Calculated properties

1. NaMgBO$_3$ (C2/c): the RPA on the volume (on PBEsol's orbitals) V$_{RPA}$ 9.98 Å^3/atom; vs experiment: volume = 10.02 Å³/atom (295 K, diffraction)
2. copper iron oxide CuFeO$_3$ (Pmma): r2SCAN+U highest magnetic moment on any atom 3.45 μ_B, magnetization 0.00 T, magnitude of the spin polarisation of the Fermi-level density of states 0.00 %, energy of the lowest non-ferromagnetic order relative to the ferromagnetic state -23 meV per magnetic atom
3. Pt2CuAl (P4/mmm): DFT-r2SCAN incompressibility 218 GPa
4. aluminum tin oxide Al$_2$SnO$_4$ (Ama2): DFT-r2SCAN E$_f$ -2.68 eV atom⁻¹
5. barium bismuth oxide BaBi$_2$O$_6$ (P-31m): DFT-HSE06 theoretical bandgap energy 2.85 eV; vs experiment: optical gap = 1.93 eV (diffuse reflectance)
6. Heusler Co$_2$FeSi: OFR2 magnetic moment 1.42 μB per atom; vs experiment: saturation moment per atom = 1.468 μB
7. lanthanum molybdenum oxide La$_2$MoO$_6$ (P2$_1$2$_1$2$_1$): DFT-r2SCAN E$_f$ -3.14 eV atom⁻¹
8. IrSbTe (P213): r2SCAN+D4 E$_f$ -0.49 eV atom⁻¹